DFT results

## tetragonal Mo-Ru-Ni compound Mo2RuNi (#139)
WC results
density of states within about 0.2 eV of the Fermi energy: 0.549 states/eV per atom
avg. Fermi velocity vF: 6.097 10⁵ m/s

## tetragonal Y2LiSi2 (yttrium lithium silicide) (#127)
DFT-LDA results
density of states within about 0.2 eV of the Fermi energy: 0.548 states/eV per atom

## rhombohedral Ta2WB6 (tantalum tungsten boride) (#166)
r²SCAN results
density of states within about 0.2 eV of the Fermi energy: 0.361 states/eV per atom

## hexagonal Sc2N (scandium nitride) (#186)
r²SCAN results
density of states within about 0.2 eV of the Fermi energy: 0.706 states/eV per atom

## tetragonal Ta-Ni-Sn compound TaNi6Sn (#123), ε_biax = -1% in the (110) plane
DFT-LDA results
density of states within about 0.2 eV of the Fermi energy: 0.556 states/eV per atom

## tetragonal Ag-Co compound AgCo7 (#123)
DFT-LDA results
density of states within about 0.2 eV of the Fermi energy: 1.244 states/eV per atom
spin polarization P close to the Fermi level: -72.66 %
largest single-site spin moment (m_max): 1.605 μ_B

## rhombohedral Pb-Sn compound PbSn (#166), -3% strain applied along the [1-100] axis
DFT-LDA results
density of states within about 0.2 eV of the Fermi energy: 0.132 states/eV per atom
energy relative to the unstrained structure: 4.879 meV/atom
uniaxial stress (tension positive): -1.516 GPa

## orthorhombic AsLa2P4Sc3 (#44), ε_biax = +2.4% in the (010) plane
AM05 results
density of states within about 0.2 eV of the Fermi energy: 0.124 states/eV per atom

## hexagonal YZrSnC (yttrium zirconium tin carbide) (#187)
r²SCAN results
density of states within about 0.2 eV of the Fermi energy: 0.293 states/eV per atom

## orthorhombic Sc2Ni2Ge (scandium nickel germanide) (#71), ε_biax = +2% in the (010) plane
GGA-PBEsol results
density of states within about 0.2 eV of the Fermi energy: 0.752 states/eV per atom
energy relative to the unstrained structure: 8.338 meV/atom
average in-plane stress (σxx + σyy)/2 (tensile > 0): 4.291 GPa

## L12 GeMn3 (#221), ε_biax = -1% in the (001) plane
LAK results
density of states within about 0.2 eV of the Fermi energy: 0.981 states/eV per atom
avg. Fermi velocity vF: 3.702 10⁵ m/s
spin polarization P close to the Fermi level: -62.58 %
largest single-site spin moment (m_max): 3.895 μ_B
measured: unstrained GeMn3 (Pm-3m): ordered moment 0.87 μB (powder, for Mn, saturation magnetisation per Mn)

## rhombohedral Mo-Nb-Pt compound Mo3Nb3Pt2 (#155)
TM results
remark: doubtful: the average over energy may be far from the value at the Fermi level itself, and can even change the other way
density of states within about 0.2 eV of the Fermi energy: 1.222 states/eV per atom

## MgTa2C (P63/mmc)
revTPSS results
density of states within about 0.2 eV of the Fermi energy: 0.356 states/eV per atom

## tetragonal As2Cr3O2Sr2 (#119), ε_biax = -3% in the (001) plane
PBEsol+SOC results
density of states within about 0.2 eV of the Fermi energy: 0.569 states/eV per atom
largest single-site spin moment (m_max): 3.154 μ_B
largest absolute orbital contribution to an atom's magnetic moment: 0.038 μ_B
measured: unstrained As2Cr3O2Sr2 (I4/mmm): ordered moment 3.1 μB (for Cr, 4 K, neutron powder diffraction)

## iridium, uniaxial strain ∥ [110]: +1.6%, transverse dimensions constant
vdW-DF-cx results
density of states within about 0.2 eV of the Fermi energy: 0.956 states/eV per atom
avg. Fermi velocity vF: 7.600 10⁵ m/s
direction-averaged Drude plasma frequency: 10.44 eV
direction-averaged ρλ: 3.727 10⁻¹⁶ Ω m²
energy relative to the unstrained structure: 7.637 meV/atom
uniaxial stress (tension positive): 10.70 GPa
measured: Ir (Fm-3m): product of resistivity and mean free path 3.8 10⁻¹⁶ Ω m² (film, 295 K, by Fuchs' model, Fuchs-Sondheimer fit of resistivity against thickness)

## NbCo3S4 (P-43m)
SCAN results
remark: not the ground state
density of states within about 0.2 eV of the Fermi energy: 0.349 states/eV per atom
spin polarization P close to the Fermi level: -100 %
largest single-site spin moment (m_max): 2.020 μ_B

## hexagonal La-Y-Ni-In compound LaYNi4In2 (#187)
DFT-LDA results
density of states within about 0.2 eV of the Fermi energy: 0.594 states/eV per atom

## trigonal S2Se2TaW (#156)
DFT-LDA results
density of states within about 0.2 eV of the Fermi energy: 0.442 states/eV per atom

## TaNb2HfN4 (Pmm2)
HSEsol+SOC results
density of states within about 0.2 eV of the Fermi energy: 0.315 states/eV per atom

## hexagonal BaTiAs2 (barium titanium arsenide) (#194)
GGA-PBEsol results
density of states within about 0.2 eV of the Fermi energy: 0.287 states/eV per atom

## hexagonal WNiP (tungsten nickel phosphide) (#189)
HSE results
remark: doubtful: the average over energy may be far from the value at the Fermi level itself, and can even change the other way
density of states within about 0.2 eV of the Fermi energy: 0.563 states/eV per atom

## Fe3GaAl2 (P4/mmm)
r²SCAN results
remark: doubtful: it relaxed to a cell whose proportions differ from the given one's by over 8%
density of states within about 0.2 eV of the Fermi energy: 0.807 states/eV per atom
spin polarization P close to the Fermi level: -53.23 %
largest single-site spin moment (m_max): 2.264 μ_B

## Hf2Mn3Ga (R-3m), +1% biaxial strain in the (0001) plane, other dimensions held
mBEEF results
density of states within about 0.2 eV of the Fermi energy: 0.844 states/eV per atom
energy relative to the unstrained structure: 3.051 meV/atom
average in-plane stress (σxx + σyy)/2 (tensile > 0): 4.651 GPa

## tetragonal Ir-Pt compound IrPt (#129)
rSCAN results
density of states within about 0.2 eV of the Fermi energy: 1.059 states/eV per atom
avg. Fermi velocity vF: 4.742 10⁵ m/s